| compound | symmetry | system | functional | remark | computed band gap [eV] | experimental value |
|---|---|---|---|---|---|---|
| trigonal Ga3P2As | P3m1, #156 | +1.6% biaxial strain in (0001), no Poisson relaxation | HSE06@PBE | - | 1.8 | - |
| CsCl-type ruthenium aluminide | - | +2% biaxial strain in (001), no Poisson relaxation | revPBE | - | 0.0 | unstrained RuAl (Pm-3m): band gap = 0 eV (metallic, no gap) |
| ScMg2Se3F | P-6m2 | -3% biaxial strain in the (0001) plane | WC | - | 1.4 | - |
| Ga3SbN4 | Cm | - | HSE06@PBE | - | 1.1 | - |
| monoclinic Ge2In2STe4 | Cm, #8 | - | SCAN | doubtful: the gap is so narrow that the bands may be crossed or inverted | 0.1 | - |
| Hf3W3Ga2 | R32 | +1.5% biaxial strain in the (0001) plane | LAK | - | 0.0 | - |
| gamma-copper(I) bromide | - | +2% biaxial strain parallel to (111) | HSEsol | - | 2.0 | unstrained CuBr (cubic, F-43m): band gap = 2.94 eV (293 K) |
| orthorhombic LiInPb2O6 | Pmm2, #25 | - | DFT (PBE) | - | 0.0 | - |